Computed values

When SnGe in F-43m is calculated with rSCAN, the electronic density of states near the Fermi level (within about 0.2 eV) is 0.014 states/eV per atom.

We ran WC on Cs$_{4}$KCuO$_{2}$Se in P4/mmm, No. 123 (remark: doubtful: it includes the strain energy of another functional's geometry) and found that its formation energy per atom is -1.1 eV atom⁻¹.

We ran HSEsol on LiNbIrAl in P-42m (-1.6% biaxial strain in the (100) plane) and found that its average volume per atom is 14 Å³/atom.

We ran r²SCAN+D3(BJ) on C22H10Cl4N2 in P-1 (at 2 GPa) and found that its average volume per atom is 11 Å³/atom. As measured, C22H10Cl4N2 (P-1) at ambient pressure has a volume of 12.57 Å³/atom (174 K, diffraction).

When Ti2Co3NiSiGe3 in P1 is calculated with PBEsol, the electronic density of states near the Fermi level (within about 0.2 eV) is 0.760 states/eV per atom.

We ran LDA on HfClI$_{3}$ in P6$_{3}$mc, No. 186 and found that its computed E$_{g}$^dir is 2.637 eV.

When ScZn3AlO6 in R3m (at 4.5 GPa) is calculated with PBEsol, the electron effective mass m* is 0.33 m_0.

We ran HSE06 on Mg$_{2}$Pt$_{4}$B in Cmmm, No. 65 (P = 6 GPa) and found that its computed band gap is 0.0 eV.

We ran r²SCAN on Hf2ZrN2 in R3m (at 5 GPa) and found that its spectral reflectance at 589 nm is 49.48 %, its 589 nm refractive index is 2.774, its extinction coefficient κ (λ = 589 nm) is 2.779, its 193 nm refractive index is 2.446 and its extinction coefficient κ (λ = 193 nm) is 1.679.

When YRu2BP in Cmcm is calculated with HSE06, the electronic density of states near the Fermi level (within about 0.2 eV) is 0.340 states/eV per atom.

We ran PBEsol on Ag$_{2}$InF$_{5}$ in Cmcm, No. 63 (+0.5% equibiaxial strain in (010)) and found that its electron effective mass m* is 0.48 m_0.

When B5N4As in Imm2 is calculated with PBEsol, the average volume per atom is 7 Å³/atom.

When Ti$_{2}$ZrO$_{6}$ in P$\bar{3}$m1, No. 164 is calculated with PBEsol, the lowest zone-centre optic mode frequency (negative when imaginary) is -124.1 cm^-1, the average high-frequency dielectric constant is 8.362 and the orientationally averaged refractive index in the long-wavelength limit is 2.892.

We ran HSE06+D3 on Te$_{2}$Se in R3m, No. 160 (P = 1 GPa) and found that its computed band gap is 0.8 eV.

We ran AM05 on Sn2Cd3S2Se3 in R3m (on the lattice of Sn2Ge3S2Se3) and found that its electronic density of states near the Fermi level (within about 0.2 eV) is 0.087 states/eV per atom.

When a 2D form of ferric chloride (FeCl$_{3}$) is calculated with LDA (remark: not the ground state), the net magnetic moment μ is 1.2 μB/atom.

We ran r²SCAN on CoTi$_{2}$S$_{4}$ in C2/m, No. 12 and found that its lattice constant a is 12.48 Å, its unit-cell edge length b is 3.366 Å, its lattice constant c is 5.835 Å, its crystal density is 4.316 g/cm³, its avg. NN distance r$_{NN}$ is 2.338 Å and its conventional unit cell angle β is 117.3 deg. In the lab, CoTi2S4 (C2/m) shows b = 3.404 Å (neutron powder diffraction, on the paper's own axes).

We ran SevenNet-l3i5 (machine-learned potential) on Sc$_{4}$P$_{3}$S in Cmmm, No. 65 and found that its formation energy per atom is -1.6 eV atom⁻¹.

When ordered CdSe$_{0.8}$Te$_{0.2}$ in R3m, No. 160 is calculated with GW (G0W0 from r²SCAN), the computed band gap is 1.0 eV. In experiments on CdSe0.8Te0.2 (alloy, P63mc), the band gap is 1.56 eV (film, optical absorption).

We ran HSE06 on CuK<sub>4</sub>RbSb<sub>2</sub> in R-3m, No. 166 and found that its formation energy per atom is -0.4 eV atom⁻¹.

When CsCdInCl$_{6}$ in P312, No. 149 is calculated with PBEsol, the lowest zone-centre optic mode frequency (negative when imaginary) is 45.03 cm^-1, the average high-frequency dielectric constant is 2.792, the orientationally averaged refractive index in the long-wavelength limit is 1.671 and the n$_{e}$ − n$_{o}$ is -0.105.

When BaAsO$_{3}$ in Fm$\bar{3}$m, No. 225 is calculated with SevenNet-l3i5 (machine-learned potential), the lowest zone-centre optic mode frequency (negative when imaginary) is -223.8 cm^-1.

When Au$_{5}$SbS$_{4}$ in P$\bar{1}$, No. 2 is calculated with PBEsol, the electronic density of states near the Fermi level (within about 0.2 eV) is 0.103 states/eV per atom.

We ran r²SCAN on Mn2Ga5 in P4/mbm and found that its net magnetic moment μ is 0.7 μB/atom. Experimentally, it has a saturation moment per atom of 0.3871 μB (magnetisation measurement).